Simulation summary

r2SCAN+D3(BJ) run on Ga2SeS in R3m, I substituting for Se, 1 in 7 finished: substitution energy = 2.04 eV
HSE06 hybrid DFT run on CoI3 in C2/m, No. 12, two-dimensional structure, 2 layers finished: theoretical energy gap = 1.78 eV
r2SCAN meta-GGA run on Ag4CuZn5 in P4/mmm, (101) surface, 11.5 Å film finished: average nearest-neighbor distance = 2.619 Å, distance between the top and bottom atomic planes of the slab = 12.18 Å, minimum nearest-neighbour distance = 2.439 Å
DFT-LDA run on Sc2InAl2N5 in I4mm, No. 107, Zr atom occupying a Sc lattice site (site 2 of 2), 1 in 10 finished: theoretical widest gap in the density of states around EF = 0.506 eV, theoretical HOMO-LUMO energy gap ΔEHL = 0.000 eV
OFR2 run on In4N2PAs in P1, No. 1, S atom occupying a N lattice site (site 1 of 2), 1 in 8 (remark: doubtful: it includes the strain energy of another functional's geometry) finished: substitution energy = -1.97 eV
r2SCAN meta-GGA run on NaAlSe2 in C2/m finished: volume = 31.0 A^3/atom [observed: NaAlSe2 (C2/c): volume 24.88 Å³/atom (diffraction)]
r2SCAN+D3(BJ)-ATM run on GaAlSe3, neutral Al monovacancy in a sheet, 60-atom cell finished: net μ_spin per cell = 3 μ_B, maximum spin magnetic moment on a single atom = 0.411 μ_B
r2SCAN+rVV10 run on Ge4SSe3 in Cmc21, sheet, 2 layers (remark: doubtful) finished: directionally averaged hole effective mass (harmonic mean) = 1.051 m₀
TASK run on Cs2TlSb in Imm2, No. 44, (100) facet, 9.2 Å film (remark: doubtful) finished: theoretical energy gap = 1.28 eV
HSE06 hybrid DFT run on WAlO4 in Cmmm, (100) surface, 12.7 Å film (remark: doubtful: it includes the strain energy of another functional's geometry) finished: surface energy = 2.12 J/m^2
HSE06 hybrid DFT run on Hf3Pd4Bi2Sb2 in Fmm2, No. 42, Sc atom occupying a Hf lattice site (site 2 of 2), 1 in 9 finished: theoretical widest gap in the density of states around EF = 0.336 eV, theoretical HOMO-LUMO energy gap ΔEHL = 0.000 eV
HSE06 hybrid DFT run on CdZnTe2 in Cm, No. 8, Hg atom occupying a Cd lattice site (site 3 of 4), 12.5% Hg finished: theoretical widest gap in the density of states around EF = 1.614 eV, theoretical HOMO-LUMO energy gap ΔEHL = 1.614 eV
r2SCAN meta-GGA run on Sc8As3SeS4 in R-3m, No. 166, Te atom occupying a S lattice site (site 1 of 2), 1 in 8 finished: cell parameter a = 7.625 Å, c = 18.64 Å, average of the 6 shortest interatomic distances from the doping site = 2.825 Å, relative change in mean atomic volume = 2.513 %
r2SCAN meta-GGA run on Y2Nb16C9 in C2/m, close pair finished: N(E) within ~0.4 eV of EF = 0.509 states/eV per atom, energy change ΔE on forming the pair from isolated defects = -0.122 eV
HSE06 hybrid DFT run on WMoS3Se, neutral S monovacancy (site 3 of 3) in a sheet, 36-atom cell finished: vertical distance between the top and bottom atoms = 3.348 Å, mean outward displacement of first-shell atoms from the defect site = -0.023 Å, maximum host-atom displacement Δr_max = 0.088 Å
r2SCAN meta-GGA run on YSbO3 in R3m, No. 160 (remark: doubtful) finished: directionally averaged hole effective mass (harmonic mean) = 2.158 m₀
WC run on Ag2MnSiS4 in I-42m finished: net spin moment = 0.62 μ_B/atom
r2SCAN meta-GGA run on Sn5Se5S in C2/m, No. 12, (100) facet, 6.1 Å film finished: surface energy = 0.57 J/m^2
MS1 run on KYIn2Cl6 in R3, No. 146, Ti atom occupying an Y lattice site, 1 in 4 finished: net μ_spin per cell = 0.994 μ_B, maximum spin magnetic moment on a single atom = 0.926 μ_B
r2SCAN meta-GGA run on CrCo8 in I4/mmm, No. 139 finished: cell parameter a = 7.507 Å, c = 3.525 Å
HSE06 hybrid DFT run on Ba8RhPt3 in R-3m, No. 166, neutral interstitial O, 24-atom cell finished: N(E) within ~0.4 eV of EF = 0.506 states/eV per atom
HSE06 hybrid DFT run on Sc5Ag4Al in P4/mmm, No. 123, (110) facet, 4.8 Å film (remark: doubtful: it includes the strain energy of another functional's geometry) finished: surface energy = 1.27 J/m^2
r2SCAN+SOC run on Sr3ScTa2O9 in P-3m1, No. 164, K atom occupying a Sr lattice site (site 2 of 2), 1 in 6 (remark: doubtful: it includes the strain energy of another functional's geometry) finished: substitution energy = 0.62 eV
HSE06 hybrid DFT run on La3Rh2NiSn3 in P-62m, No. 189, (10-10) facet, 12.9 Å film finished: electron work function = 2.48 eV
SCAN run on fluorite-type PtAl2 in Fm-3m, No. 225, Ti atom occupying a Pt lattice site, 1 in 8 finished: N(E) within ~0.4 eV of EF = 0.464 states/eV per atom
HSE06 hybrid DFT run on PdNi2 in P-3m1, No. 164, (10-10) facet, 9.0 Å film finished: theoretical energy gap = 0.00 eV
DFT (PBEsol) run on GdCu, (110)-oriented slab, about 12 Å thick, with Mg for the outermost Cu finished: average nearest-neighbor distance = 2.989 Å, vertical distance between the top and bottom atoms = 11.98 Å, distance from a substituent to the closest unsubstituted atom of the slab = 3.250 Å
HSE06 hybrid DFT run on BaIrPtO6 in P312, neutral Pt interstitial, 27-atom cell (remark: doubtful) finished: theoretical widest gap in the density of states around EF = 0.873 eV
HSE06 hybrid DFT run on MnCo2CuN in P2/m, No. 10, Ni atom occupying a Cu lattice site, 1 in 6 finished: N(E) within ~0.4 eV of EF = 0.164 states/eV per atom, spin polarisation of the electronic states near the Fermi level = -48.77 %, net μ_spin per cell = 44.43 μ_B, maximum spin magnetic moment on a single atom = 3.582 μ_B
DFT (PBEsol) run on Pt7AlGe2 in I4/mmm, No. 139, (100) facet, 4.0 Å film finished: surface energy = 1.88 J/m^2
MACE-MPA-0+D3(BJ) (machine-learned potential) run on Ga3AlN4 in Pmm2, No. 25, Si atom occupying a N lattice site (next to 1 Al and 3 Ga), 1 in 16 finished: substitution energy = 5.24 eV
HSE06+D3 run on Sn2PtS6 in C2/m, No. 12, two-dimensional structure, 1 layer finished: me* = 0.70 m₀